Calculated properties

formula, symmetry, system, theory, result, expt.
berndtite (tin disulfide), "P-3m1, No. 164", -, evGW0@r²SCAN, calculated band gap Eg 2.60 eV, "band gap 2.28 eV (single crystal, XPS and inverse photoemission)"
Cd2HgZnSe3S, "Pmm2, No. 25", (001) in-plane biaxial strain of -1.2%, HSE06, calculated minimum direct band gap 1.116 eV; strain energy 1.310 meV atom⁻¹; ⟨σ∥⟩ (tension positive) -0.665 GPa, -
InGaBr6, C2, -, PET-MAD-S 1.6+D3(BJ) (machine-learned potential), formation energy from the elements -1.16 eV/atom, -
Ca4N2HCl, "R-3m, No. 166", -, PET-MAD-S 1.6+D3(BJ) (machine-learned potential), volume 17.1 A^3/atom, -
BaSr2Lu4O9, "R3, No. 146", -, r²SCAN+D3(BJ), volume 15.4 A^3/atom, -
LaZrAs2, "R-3m, No. 166", -, PBEsol, intrinsic resistivity at 300 K 24.8 μΩ cm, -
AgIn2PSe2, "I-4m2, No. 119", (001) in-plane biaxial strain of -0.5%, HSE06, strain component in the direction normal to (001) 0.618 %, -
K2WO4, I-42m, -, PBEsol, B0 19 GPa, -
LaAuZn2Ge, "I4mm, No. 107", -, PBEsol, elastic constant C33 127.0 GPa; elastic constant C44 42.29 GPa; direction-averaged ωp 4.551 eV; unscreened plasma energy in the basal plane 4.607 eV; free-carrier plasma energy in the c direction 4.436 eV; direction-averaged ρλ 15.38 10⁻¹⁶ Ω m², -
BaYF5, "P4/mmm, No. 123", "(001) in-plane biaxial strain of -2.25%, no out-of-plane cell relaxation", HISS, calculated band gap Eg 9.74 eV, -
GeSiO4, I41md, "+2% uniaxial strain along [110], other dimensions held", evGW@r²SCAN, calculated minimum direct band gap 6.444 eV, -
CuAgCoBr4, I-4, -, r2SCAN, volume 27.8 A^3/atom, -